Simulation summary

willemite-II Si<sub>3</sub>N<sub>4</sub> by DFT-PBEsol → bulk modulus 260 GPa [experiment: Si3N4 (β, P63/m): bulk modulus 225 GPa (ceramic, sintered with 2 wt% Al2O3 and 6 wt% Y2O3, over 99.5% dense)]
ZrIr<sub>4</sub>Ag (space group F-43m, no. 216) by SevenNet-l3i5 (machine-learned potential) → bulk modulus 233 GPa
TaNb<sub>3</sub>P<sub>4</sub> (space group C2/m, no. 12) by PET-OMat-S (machine-learned potential) → bulk modulus 166 GPa
Zn<sub>4</sub>TeSe<sub>3</sub> (space group P-43m, no. 215) by r²SCAN+D3(BJ) → bulk modulus 64 GPa
ScN (space group F-43m, no. 216), lattice parameters set to InN values by DFT (r2SCAN) → bulk modulus 115 GPa [experiment: ScN (Fm-3m): bulk modulus 221 GPa (powder, synchrotron XRD in a diamond anvil cell to 53.9 GPa)]
diamond-cubic Ge by GFN1-xTB (tight binding) → bulk modulus 69 GPa [experiment: bulk modulus 75 GPa (diamond, 300 K)]
Al2PAs (space group Pmn21) by PET-OMat-S (machine-learned potential) → bulk modulus 74 GPa
In2PAs (space group P3m1) by GFN1-xTB (tight binding) → bulk modulus 60 GPa
NaH<sub>6</sub>SO<sub>6</sub>F (space group R3, no. 146) by SevenNet-0 (machine-learned potential) → bulk modulus 46 GPa
Hf<sub>4</sub>ZrC<sub>4</sub>N (space group R3m, no. 160) by MACE-MPA-0 (machine-learned potential) → bulk modulus 280 GPa
Au<sub>4</sub>GaAl<sub>7</sub> (space group R3m, no. 160) by MACE-MPA-0 (machine-learned potential) → bulk modulus 102 GPa
YSc<sub>2</sub>N<sub>3</sub> (space group C2/c, no. 15) by PET-OMat-S (machine-learned potential) → bulk modulus 173 GPa
Ta<sub>2</sub>VN<sub>3</sub> (space group P-6, no. 174) by MACE-MPA-0 (machine-learned potential) → bulk modulus 243 GPa
Mn (space group Im-3m) by DFT (r2SCAN) → bulk modulus 306 GPa [experiment: Mn (I-43m): bulk modulus 119 GPa (298 K)]
In4GaN2As3 (space group R3m) by PET-MAD-S 1.6 (machine-learned potential) → bulk modulus 77 GPa
Au (space group Fm-3m, no. 225) by DFT-PBE → bulk modulus 141 GPa [experiment: bulk modulus 173.2 GPa (298 K, isothermal)]
antiperovskite Ca<sub>3</sub>SnO (space group Pm-3m, no. 221) by MACE-MPA-0 (machine-learned potential) → bulk modulus 61 GPa
SnGe<sub>7</sub> (space group P-43m, no. 215) by DFT-PBE → bulk modulus 55 GPa
Si-III by EDIP (force field) → bulk modulus 122 GPa [experiment: bulk modulus 117 GPa (Si-III (bc8), pressure derivative fixed at 5, compression)]
RbTe<sub>2</sub>O<sub>6</sub> (space group Fd-3m, no. 227) by DFT-PBE → bulk modulus 100 GPa
ε-InSe by PBE+D3(BJ) → bulk modulus 27 GPa [experiment: InSe (3-layer polytype, R3m): bulk modulus 24 GPa (single crystal, single-crystal X-ray diffraction under pressure)]
MgZr<sub>2</sub>O<sub>5</sub> (space group Cmcm, no. 63) by rigid-ion Morse (force field) → bulk modulus 162 GPa
PbZnI<sub>4</sub> (space group P3m1, no. 156) by PET-OMat-S+D3(BJ) (machine-learned potential) → bulk modulus 16 GPa
Ru2P3 (space group P63/mmc) by DFT-PBEsol → bulk modulus 169 GPa